IrGaS (space group Pmn21), (011) surface, top layer a half-occupied layer of Ga, then S, from the bulk band edges by DFT (r2SCAN) -> valence band maximum below the vacuum level 4.94 eV
Gd3ONSe2 (space group C2/m), (20-1) surface, top layer O, then Gd, from the bulk band edges by DFT (r2SCAN) -> valence band maximum below the vacuum level 5.13 eV
Ga2MgSiAs4 (space group I-42m), (001) surface, top layer a half-occupied layer of Ga, then 2 As, from the bulk band edges by hybrid DFT (HSE06) -> valence band maximum below the vacuum level 5.25 eV
Ca2ScTaO6 (space group P21/m), (010) surface, ending in Ca2O2 over 2 O, from the bulk band edges by DFT (r2SCAN) -> valence band maximum below the vacuum level 4.53 eV
β-VO5S (space group Pnma), (011) surface, top layer a half-occupied layer of O, then S, a half-occupied layer of O and 2 O, from the bulk band edges by hybrid DFT (HSE06) -> valence band maximum below the vacuum level 10.00 eV
C28H28CdCl2N8 (space group P-1), (100) surface, top layer a half-occupied layer of H, then CH, CH (out of C2H3Cl), C (out of 3 C), H, C, CH, 2 C (out of 3 C), CH2Cl (out of C2H3Cl), H, H, H, C2N2, a half-occupied layer of H and H, from the bulk band edges by hybrid DFT (HSE06) -> valence band maximum below the vacuum level 5.95 eV
β-TeO3, (0001) surface, top layer a half-occupied layer of O, then Te, from the bulk band edges by DFT (r2SCAN) -> valence band maximum below the vacuum level 9.06 eV
GaMg2AgS4 (space group I-42m), (110) surface, top layer S, then 2 Mg, from the bulk band edges by hybrid DFT (HSE06) -> valence band maximum below the vacuum level 6.75 eV
TiGe2O6 (space group C2/c), (100) surface, top layer O, then Ti, from the bulk band edges by DFT (r2SCAN) -> valence band maximum below the vacuum level 8.47 eV
gahnite (Al2ZnO4), (100) surface, top layer a half-occupied layer of Zn, then 2 O, from the bulk band edges by DFT (r2SCAN) -> valence band maximum below the vacuum level 6.54 eV
SnCaO3 (space group Cmcm), (130) surface, top layer CaO, then 2 O, from the bulk band edges by DFT (r2SCAN) -> valence band maximum below the vacuum level 5.39 eV [experiment: SnCaO3 (Pnma): ionisation energy 8.305 eV (film, 12 nm, in situ UPS)]
CuTh2P3O12 (space group C2/c), (100) surface, top layer a half-occupied layer of O, then P, from the bulk band edges by DFT (r2SCAN) -> valence band maximum below the vacuum level 5.68 eV
cubic SnBaO3, (100) surface, top layer BaO, then SnO2, from the bulk band edges by hybrid DFT (HSE06) -> valence band maximum below the vacuum level 4.75 eV [experiment: SnBaO3 (Pm-3m): ionisation energy 7.01 eV]
RbO3 (space group P21/c), (001) surface, top layer O, then O and Rb, from the bulk band edges by hybrid DFT (HSE06) -> valence band maximum below the vacuum level 6.41 eV
CaSe2O5 (space group Pbca), (001) surface, top layer O, then O, from the bulk band edges by hybrid DFT (HSE06) -> valence band maximum below the vacuum level 7.17 eV
NaInI4 (space group P21/c), (10-3) surface, ending in Na0.5I (out of NaInI4) over Na0.5InI3 (out of NaInI4) and NaInI4, from the bulk band edges by r2SCAN+rVV10 -> valence band maximum below the vacuum level 6.11 eV
orthorhombic TaBiO4, (100) surface, top layer 2 O, then TaO2, from the bulk band edges by hybrid DFT (HSE06) -> valence band maximum below the vacuum level 7.10 eV
Mg2BaP2 (space group P-3m1), (10-11) surface, top layer Mg, then P, from the bulk band edges by r2SCAN+rVV10 -> valence band maximum below the vacuum level 3.77 eV
IrPdSr3O6 (space group C2/c), (010) surface, top layer Sr2O2, then Sr, from the bulk band edges by DFT (r2SCAN) -> valence band maximum below the vacuum level 2.60 eV
LiNa3P2O7 (space group C2221), (001) surface, top layer a half-occupied layer of Na, then O, from the bulk band edges by DFT (r2SCAN) -> valence band maximum below the vacuum level 6.32 eV
Ni4Ti2HfSb4 (space group I-42m), (101) surface, top layer Ni, then TiSb, from the bulk band edges by DFT (r2SCAN) -> valence band maximum below the vacuum level 4.59 eV
Y4Zr3O12 (space group P1), (10-2) surface, ending in 3 O over 2 O, from the bulk band edges by DFT (r2SCAN) -> valence band maximum below the vacuum level 6.35 eV
TaInSr2O6 (space group C2/m), (001) surface, top layer a half-occupied layer of In, then O, from the bulk band edges by hybrid DFT (HSE06) -> valence band maximum below the vacuum level 5.38 eV
Al4Ga2O9 (space group P-3c1), (0001) surface, top layer Ga, then 3 O, from the bulk band edges by hybrid DFT (HSE06) -> valence band maximum below the vacuum level 7.35 eV